Computed values

Within PBEsol, Mg2Cd3S5 (space group No. 44) (-1% biaxial strain in the (100) plane) is found to have a min. optical phonon freq. at Γ (imag. as negative) of 41.80 cm^-1, an ε_∞ (isotropic average) of 5.300 and a long-wavelength refractive index n_∞ averaged over polarisation directions of 2.302.
Within r2SCAN, In2Ga4PAs5 (space group Pmm2) (-1.2% uniaxial strain along [001]) (remark: without LO-TO splitting) is found to have a maximum zone-center phonon frequency (no LO-TO splitting) of 360 cm^-1.
RbCrS2 (space group R3m) (+2% biaxial strain in the (10-10) plane, other dimensions held) was studied in HSE06, where its avg. NN distance r_NN equals 2.672 angstrom, its shortest center-to-vertex distance in the S coordination polyhedron equals 2.466 angstrom and its longest S bond length in the first coordination shell equals 2.488 angstrom.
Ba3SrO4 (space group No. 221) (+1.5% shear strain between [110] and [001]) was studied in LDA, where its calculated E_g^dir equals 1.796 eV.
AlPTe3Se (space group No. 1) was studied in PBEsol, where its polycrystalline shear modulus in the Voigt-Reuss-Hill approximation equals 12.28 GPa, its VRH-averaged elastic modulus E equals 30.93 GPa, its VRH Poisson's ratio equals 0.260, its longitudinal wave speed c_L in a polycrystal equals 2.792 km/s, its polycrystalline shear wave velocity equals 1.591 km/s and its Debye characteristic temperature from elastic data equals 170.1 K.
When LaAl (Cmcm) is measured, the band gap is 0 eV (a metal, no gap). LaAl (space group Pm-3m) was studied in HSEsol, where its calculated E_g equals 0.00 eV.
Within r2SCAN, SnS2 (space group No. 227) (-2.4% uniaxial strain along [001]) is found to have a volume of 23.5 Å^3/atom.
Within SevenNet-0 (machine-learned potential), HfNiBi (space group F-43m) (+3% biaxial strain in the (110) plane) is found to have a min. optical phonon freq. at Γ (imag. as negative) of 109.0 cm^-1.